Computed values

Crystal	Space group	Case	Theory	Remark	Result	measured
monoclinic Ba₂Sn₃O₈	C2/m	-	vdW-DF3-opt1	-	conduction-band effective mass 0.36 m0	-
orthorhombic In₂Ga₃BAs₆	Pmm2	-	HSE	-	calculated energy band gap 0.72 eV	-
B4 ZnO	-	under biaxial strain of -2.25% in the (101̄0) plane	HSE	-	calculated energy band gap 2.52 eV	unstrained ZnO (wurtzite, P63mc): band gap = 3.37 eV (bulk)
monoclinic PdSeO₄	C2/c	+2.4% uniaxial strain parallel to [100]	DD-RSH-CAM	-	calculated direct band gap 5.668 eV	-
orthorhombic VAu	Pmma	-	HSE	-	V/N 15.1 Å3/atom	-
orthorhombic K₂VI₃F	Immm	-	r²SCAN	-	magnetic moment 0.43 μB/atom	-
tetragonal MgBeSe₂	I4̄2d	-	r²SCAN	-	stiffness matrix element C13 51.15 GPa; stiffness matrix element C33 77.77 GPa; stiffness matrix element C44 42.41 GPa; polycrystalline Poisson's ratio ν (Hill average) 0.295; longitudinal sound velocity vl (polycrystalline) 5.280 km s⁻¹; polycrystalline transverse sound velocity 2.849 km s⁻¹	-
monoclinic K₂CaCd₂Te₄	C2/m	-	PBEsol+D3	-	hole effective mass mh* harmonically averaged over directions 0.528 m0	-
monoclinic La₃YLu₂Se₃S₃	Cm	-	GGA-PBEsol	-	V/N 23.1 Å3/atom	-
Cr3Si-type V₃Pt	-	-0.75% uniaxial strain parallel to [110]	r²SCAN	-	softest optical mode frequency at q = 0 (negative if unstable) 92.26 cm-1	-
monoclinic In₃AlGa₂P₆	C2/m	-	r²SCAN	-	ΔEf -0.10 eV atom⁻¹	-
Hf2MoCu	Fm-3m	-	SCAN	-	ΔEf -0.16 eV atom⁻¹	-
orthorhombic ZrRuNiZn	Pmmm	-	GGA-PBEsol	-	softest optical mode frequency at q = 0 (negative if unstable) 144.9 cm-1; EPC constant λ 0.116; conduction-electron mean free path at 300 K 23.08 nm	-
FeNiCu2	I-4m2	-	GGA-PBEsol	-	ΔEf 0.08 eV atom⁻¹	-
trigonal Sb₂Se₃	P3̄m1	-	r2SCAN-L	doubtful: it includes the strain energy of another functional's geometry	ΔEf -0.24 eV atom⁻¹	Sb2Se3 (Pnma): formation enthalpy = -128.7 kJ/mol (298.15 K, weighted average of two determinations, calorimetry)
monoclinic Cu₂Al₂SeTe₃	C2	-	HSE	-	a-axis length 13.13 Å; b lattice parameter 5.969 Å; unit-cell parameter c 5.960 Å; density ρ 5.103 g cm⁻³; mean NN distance 2.506 Å; β (conventional cell) 116.4 deg	-
tetragonal Nb₂PtPd	P4/mmm	-	DFT-LDA	-	density of electronic states g(E) within roughly 0.2 eV on either side of the Fermi level 0.675 states/eV per atom	-
orthorhombic YAlO₃	Imma	-3% uniaxial strain parallel to [100]	GGA-PBEsol	-	strain energy 10.17 meV per atom; tension-positive uniaxial stress -10.97 GPa	-
monoclinic Ga₃AlPBiAs₂	Pm	-	WC	doubtful: it includes the strain energy of another functional's geometry	E_mix (ref. Ga₃AlPAs₃ and Ga₃AlPBi₃, both Pmm2) 30.50 meV per atom	-
monoclinic SiO₂	P2₁	under 4 GPa	GGA-PBEsol	-	static dielectric constant ε0 4.4	SiO2 (amorphous, fused quartz) at ambient pressure: static permittivity = 3.9 (at 1 MHz)
wurtzite BP	P6₃mc	-0.8% uniaxial strain parallel to [0001]	GGA-PBEsol	without LO-TO splitting	highest optical phonon frequency at Γ 809 cm-1	unstrained BP (zinc blende, F-43m): highest zone-centre phonon = 794 cm⁻¹ (300 K, Raman scattering)
trigonal ordered AlP₀.₅As₀.₅	P3m1	-	r2SCAN+SOC	-	calculated energy band gap 1.89 eV	-
orthorhombic MoWNb₂S₄Se₄	Pmm2	-	BEEF-vdW	-	density of electronic states g(E) within roughly 0.4 eV on either side of the Fermi level 0.498 states/eV per atom	-
MnW3B8	Fmmm	-	GGA-PBEsol	not the ground state	V/N 8.5 Å3/atom	-